orthorhombic WTe2, ultrathin sheet, 3-layer | optB88-vdW (remark: doubtful: the result may have an error that comes from the set-up or the analysis) | WF 4.50 eV [experimental value: WTe2 (Pmn21): work function 4.9 eV ((001) face, laser ARPES)]
Si2SnGe [P31m] | GFN1-xTB (tight binding) | mean atomic volume 24.8 Å3/atom
GeSiO4 [C2221], Al substituting for Ge, 1 in 4 | PBE | total spin moment m_s of the cell 0.999 Bohr magnetons | maximum local spin moment 0.101 Bohr magnetons
ScAlN2 [Cm] | r2SCAN | unit cell dimension a 17.54 angstrom | b lattice parameter 3.315 angstrom | cell length c 5.056 angstrom
RuIr3O8 [Cmmm], neutral missing Ir atom (v_Ir) (site 2 of 2), 24-atom supercell, referenced to the pure elements | PBE | formation enthalpy 2.44 eV
Pb3SSeTe [P3m1], (11-20)-oriented surface, film thickness 4.4 Å | PBE | surface energy 0.17 J m-2
InAl3Sb4 [Amm2], neutral missing In atom (v_In), 32-atom supercell, referenced to the pure elements | PBEsol | formation enthalpy 2.26 eV
Cu2WP2Cl2, Ta substituting for W in a sheet, 1 in 4 | PBE (remark: doubtful: it includes the strain energy of another functional's geometry) | energy of substitution -1.02 eV
BN [F-43m], (110)-oriented surface, film thickness 7.7 Å | PBE | surface energy 2.77 J m-2
face-centered cubic Co, (110)-oriented surface, film thickness 6.2 Å | SevenNet-l3i5 (machine-learned potential) | surface energy 2.74 J m-2 [experimental value: Co (Fm-3m): mean surface energy 2.282 J/m² (high temperature, near melting point)]
H4MnO2Cl2 [C2/m] | revTPSS (remark: not the ground state; doubtful: it includes the strain energy of another functional's geometry) | E_form -0.95 eV per atom [experimental value: formation enthalpy -261 kcal/mol, or -1.258 eV/atom (298 K)]
GaS, neutral S on the Ga site (S_Ga) in a sheet, periodic cell with 36 atoms | PBE | total spin moment m_s of the cell 1 Bohr magnetons | maximum local spin moment 0.274 Bohr magnetons
Na3AgI4 [P-43m] | PBEsol | mean atomic volume 41.1 Å3/atom
InGaSSe [R3m], Zn substituting for In, 1 in 7 | PBE+D3(BJ) | theoretical largest spacing between adjacent energy levels near the Fermi level 0.580 eV | theoretical energy separation between the highest filled and lowest empty states 0.000 eV
NaCl-type RbI, Br at the I position (Br_I), substitution level 1/16 | MACE-MPA-0 (machine-learned potential) | energy of substitution -0.46 eV
GeSb2SeTe3 [R3m], P at the Se position (P_Se), at a (0001) biaxial strain of -1.5% (ordered structure's axes), site fraction 1/4 | rVV10 | unit cell dimension a 4.225 angstrom | cell length c 41.61 angstrom | avg. dopant–NN distance (3 neighbors) 2.712 angstrom | relative change in volume per atom -0.842 %
AlB2-type ZrB2 | LDA | electronic DOS in a window of about ±0.4 eV centered on the Fermi energy 0.096 states/eV per atom
WGeSi [I4mm], (100)-oriented surface, film thickness 11.4 Å | MACE-MPA-0 (machine-learned potential) | surface energy 2.24 J m-2
Ba3SrF4Cl4 [I4mm] | PBE | ⟨ε_∞⟩ 2.910 | mean long-wavelength refractive index 1.706 | optical birefringence (extraordinary minus ordinary) -0.013
MgLu2S4 [I4_1/amd], Au at the Mg position (Au_Mg), substitution level 1/4 | HSEsol | theoretical largest spacing between adjacent energy levels near the Fermi level 1.788 eV | theoretical energy separation between the highest filled and lowest empty states 0.000 eV | maximum local spin moment 0.248 Bohr magnetons
Sn2GeSeTe2 [P3m1], (11-20)-oriented surface, film thickness 8.7 Å | PBE | average nearest-neighbor distance 2.801 angstrom | slab thickness d between the centres of the outermost atoms 6.797 angstrom | smallest interatomic separation 2.610 angstrom
4H-SnSe2, neutral missing Se atom (v_Se) (site 1 of 2), biaxially strained by -3% in the (0001) plane, supercell of 24 atoms, selenium-rich | LDA | formation enthalpy 1.28 eV
ThPd [Pnma], Ag at the Pd position (Ag_Pd), substitution level 1/16 | PBEsol | electronic DOS in a window of about ±0.4 eV centered on the Fermi energy 0.897 states/eV per atom
K4AgAuAs2 [C2/m] | PBEsol | electron effective mass 0.31 m₀
Sb2S3 [R-3m], Cl at the S position (Cl_S) (6-fold site), -0.5% biaxial strain in the (0001) plane, 1/21 doping | PBE+D3(BJ) | unit cell dimension a 3.859 angstrom | cell length c 27.67 angstrom | avg. dopant–NN distance (6 neighbors) 2.997 angstrom | relative change in volume per atom 1.206 %
Ge5STe4 [Cm], (010)-oriented surface, film thickness 8.1 Å | HSE06@PBE (remark: doubtful) | theoretical minimum direct energy gap 1.088 eV
AlGaP2 [P3m1], (11-20) surface, 9.7 Å film | MS2 | conduction band minimum below the vacuum level 3.87 eV
Rb2CO3 [P6_3/mcm], (10-11)-oriented surface, film thickness 4.1 Å | PBEsol | theoretical minimum direct energy gap 2.799 eV
TaMoS4 [P-6m2], neutral S on the Mo site (S_Mo), periodic cell with 24 atoms | optB86b-vdW | electronic DOS in a window of about ±0.4 eV centered on the Fermi energy 0.457 states/eV per atom
TaSnSe4 [P2/m], ultrathin sheet, 2-layer | optB88-vdW | WF 5.73 eV
YSc4Al2N7 [Cm], neutral missing Sc atom (v_Sc) (site 4 of 4), periodic cell with 42 atoms | PBE | maximum local spin moment 0.179 Bohr magnetons
L12 Ag3Au, neutral interstitial B atom (B_i), in the gold-rich limit, using a cell of 32 atoms | PBE (remark: doubtful) | formation enthalpy 1.88 eV